formula  space group  case  functional  remark  result  experimental value
delafossite CuRhO2  -  +1.6% biaxial strain in the (0001) plane, other dimensions held  HSE06  -  calculated band-gap energy 2.2 eV  CuRhO2 (R-3m): optical gap 1.9 eV (roughly, at an unstated temperature, by diffuse reflectance, on a powder)
Cu3Au-type PtCu3  -  -1.2% uniaxial strain along [001]  MEAM (force field)  -  lowest Γ-point phonon frequency excluding acoustic modes (imaginary reported as negative) 106.6 cm^-1  -
Ti2CuAl  P4/mmm  -  MACE-MPA-0 (machine-learned potential)  -  V/N 15 Å3/atom  -
AlP2  #191  -  PW91  -  heat of formation 0.4 eV atom⁻¹  -
GaAlSb2  #115  -  rSCAN  -  V/N 29 Å3/atom  -
zinc-blende gallium monoarsenide  #216  at 4 GPa  PBEsol  -  calculated band-gap energy 0.8 eV  GaAs (sphalerite, F-43m) at ambient pressure: band gap 1.43 eV (at Γ)
half-Heusler TiPdGe  -  -  LDA  -  effective mass of electrons 1.14 mₑ  -
NiSi3P4  I-42m  -1.5% biaxial strain in the (001) plane  LDA  -  calculated minimum direct energy gap 0.515 eV  -
β-brass (CuZn)  -  at 8 GPa  r2SCAN  -  calculated band-gap energy 0.0 eV  CuZn (Pm-3m) at ambient pressure: band gap 0 eV (metallic, no gap)
MoGe  #187  -  r2SCAN  -  basal-plane ρλ 24.31 10⁻¹⁶ Ω m²; ρλ along the c-axis 13.69 10⁻¹⁶ Ω m²  -
IrRu5  P-6m2  -  PBE  -  V/N 14 Å3/atom  -
NaPF6  Fm-3m  +4.5% biaxial strain in the (001) plane  r2SCAN  -  calculated band-gap energy 8.1 eV  -
BaSrNBr  #10  -  LDA (VWN)  doubtful: it includes the strain energy of another functional's geometry  ΔE_mix vs. R-3m Sr2NBr and R-3m Ba2NBr 31.52 meV per atom  -
alpha-diplatinum silicide  -  at 8 GPa  PBEsol  -  ρ(300 K) 4 μΩ cm  Pt2Si (I4/mmm): resistivity 35.2 μΩ cm (film, 295 K, four-point probe)
CaPb3  #221  -  PBEsol  -  Poisson's ratio from the Hill-averaged bulk and shear moduli 0.311; longitudinal sound speed in the polycrystalline material 2.691 km/s; polycrystalline transverse sound velocity 1.410 km/s; Debye temperature (elastic) 153.4 K  -
hafnium oxysulfide  #198  -  HSE06  -  calculated band-gap energy 4.0 eV  -
lanthanum monoarsenide  #225  on the lattice of LaP  LDA  doubtful  density of electronic states g(E) within roughly 0.2 eV on either side of the Fermi level 0.135 states/eV per atom  -
Hf2TiC3  #164  -  r2SCAN  -  density of electronic states g(E) within roughly 0.2 eV on either side of the Fermi level 0.126 states/eV per atom; isotropic shear modulus μ (Hill approximation) 188.4 GPa; VRH-averaged elastic modulus E 450.7 GPa; elastic constant C11 496.7 GPa; elastic constant C12 121.2 GPa; elastic constant C13 124.2 GPa  -
InBNAs  #160  on the lattice of InBNP  PBEsol  -  average nearest-neighbor distance ⟨dNN⟩ 1.801 Å; average distance from the As site to its 3 nearest neighbors 2.077 Å  -
face-centered cubic elemental barium  -  -  PBEsol  doubtful  Poisson's ratio from the Hill-averaged bulk and shear moduli 0.261  Ba (bcc (A2), Im-3m): Poisson's ratio 0.276
Cu2AlGaSe4  #82  -  PBEsol  -  isotropic shear modulus μ (Hill approximation) 30.11 GPa; VRH-averaged elastic modulus E 79.26 GPa; highest zone-center phonon frequency of the computed cell 342.7 cm^-1; ΔE_mix vs. I-42d CuGaSe2 and I-42d CuAlSe2 1.227 meV per atom; Poisson's ratio from the Hill-averaged bulk and shear moduli 0.316; longitudinal sound speed in the polycrystalline material 4.631 km/s  -
WMo3  #10  -  r2SCAN  -  bulk modulus B 284 GPa  -
cubic SrF2  Fm-3m  at 5 GPa  SCAN  -  V/N 15 Å3/atom  SrF2 (Fm-3m) at ambient pressure: volume 16.26 Å³/atom (diffraction)
Hf2ZrCN2  #164  -  r2SCAN  -  V/N 12 Å3/atom  -
cubic cadmium(II) telluride  -  -0.5% biaxial strain in the (110) plane  PBEsol  -  effective mass of electrons 0.05 mₑ  unstrained CdTe (zincblende, F-43m): electron mass 0.1 m_e (300 K)
InAlN2  #166  +2% biaxial strain in the (0001) plane, other dimensions held  PBEsol  -  average nearest-neighbor distance ⟨dNN⟩ 2.170 Å; minimum first-shell distance around Al 2.122 Å; first-shell Al bond distance (max.) 2.122 Å  -
InGaN2  #160  on the lattice of InAlN2  PBEsol  -  effective mass of electrons 0.05 mₑ  -
CaMg2Sb2  #164  -  HSE06  -  calculated minimum direct energy gap 2.022 eV  -
RbO3Br  #160  +1% biaxial strain in the (0001) plane  r2SCAN  -  unit-cell edge length a 6.258 Å; unit cell dimension c 7.986 Å; crystal density 3.925 g cm⁻³; minimum first-shell distance around Rb 3.069 Å; first-shell Rb bond distance (max.) 3.169 Å  unstrained RbO3Br (G0_7 type, R3m): a = 6.2, c = 8.12 Å
GaAl3N4  I-42m  -1.5% biaxial strain in the (100) plane  PBEsol  doubtful  effective mass of electrons 0.38 mₑ  -
rock-salt yttrium monoselenide  -  -  WC  -  density of electronic states g(E) within roughly 0.2 eV on either side of the Fermi level 0.495 states/eV per atom; average band velocity magnitude at EF 8.491 10⁵ m/s; orientationally averaged unscreened plasma frequency 6.502 eV; direction-averaged ρλ 10.54 10⁻¹⁶ Ω m²  -
B2SbP  #115  -  PBEsol  -  isotropic shear modulus μ (Hill approximation) 111.5 GPa; VRH-averaged elastic modulus E 261.0 GPa; highest zone-center phonon frequency of the computed cell 723.4 cm^-1; ΔE_mix vs. F-43m BP and F-43m BSb 134.4 meV per atom; Poisson's ratio from the Hill-averaged bulk and shear moduli 0.170; longitudinal sound speed in the polycrystalline material 7.495 km/s  -